Mg3Sc2Rh [P4/mmm, No. 123] | r2SCAN-L | mean atomic volume: 20.6 Å3/atom
Ga2B2AsBi3 [C2, No. 5] | SevenNet-0 (machine-learned potential) (remark: doubtful: it relaxed to a cell whose proportions differ from the given one's by over 8%) | mean atomic volume: 23.8 Å3/atom
ordered Sr0.5Ca0.5S2 [P2/c, No. 13] | LDA | mean atomic volume: 23.0 Å3/atom
CuF3 [C2/m], -0.8% biaxial strain in the (001) plane | PET-OMat-S+D3(BJ) (machine-learned potential) | mean atomic volume: 12.4 Å3/atom
TiGeO4 [F-43m, No. 216] | PBEsol+U | mean atomic volume: 22.8 Å3/atom
Y4Hf3ZrSb4 [C2/m, No. 12] | HSE06 | mean atomic volume: 25.0 Å3/atom
Cs2Rb2KNa3S4 [Fmm2] | PBEsol | mean atomic volume: 29.8 Å3/atom
AgZn5 [P-62m, No. 189] | HSE06 | mean atomic volume: 15.2 Å3/atom
Au2Cu2Sn [I4mm, No. 107] | LDA | mean atomic volume: 15.7 Å3/atom
SrPdTe [P-6m2] | r²SCAN | mean atomic volume: 26.8 Å3/atom
CsNaMg2Sb2 [P4mm, No. 99] | r²SCAN | mean atomic volume: 34.7 Å3/atom
NiO [R-3m, No. 166], under uniaxial strain of -1% in the [1-100] direction | rigid-ion Morse (force field) | mean atomic volume: 9.1 Å3/atom; vs expt.: unstrained NiO (Fm-3m): volume = 9.11 Å³/atom (diffraction)
ZrS2 [R-3m, No. 166] | rVV10 | mean atomic volume: 23.3 Å3/atom
NaSr2AsO [P4/mmm] | rMS-RPBEl | mean atomic volume: 23.7 Å3/atom
K2BaS2 [I4/mmm, No. 139] | PBEsol | mean atomic volume: 28.8 Å3/atom
ZrPd2Ga [Fm-3m, No. 225] | revTPSS | mean atomic volume: 16.2 Å3/atom
Cs2AgTaSe4 [Fddd, No. 70] | PBEsol | mean atomic volume: 34.1 Å3/atom
CdP2 [I4_122, No. 98] | PBEsol | mean atomic volume: 21.7 Å3/atom; vs expt.: CdP2 (Pna21): volume = 23.07 Å³/atom (diffraction)
IrSn [Cmcm] | PBEsol | mean atomic volume: 19.2 Å3/atom; vs expt.: IrSn (P63/mmc): volume = 19.05 Å³/atom (diffraction)
CuNbAl2 [P4/mmm, No. 123] | OFR2 | mean atomic volume: 14.6 Å3/atom
Sc4Au3In [R-3m, No. 166], at a pressure of 1.5 GPa | PET-OMat-S (machine-learned potential) | mean atomic volume: 20.1 Å3/atom
SbAlF6 [R-3, No. 148] | PBEsol | mean atomic volume: 14.3 Å3/atom
WRu4Al3 [I4/mmm, No. 139] | SevenNet-l3i5 (machine-learned potential) | mean atomic volume: 14.0 Å3/atom
PdP2O6 [Pmna, No. 53], under uniaxial strain of +3% in the [100] direction | MACE-MPA-0 (machine-learned potential) | mean atomic volume: 15.4 Å3/atom; vs expt.: unstrained PdP2O6 (Pmna): volume = 13.41 Å³/atom (diffraction)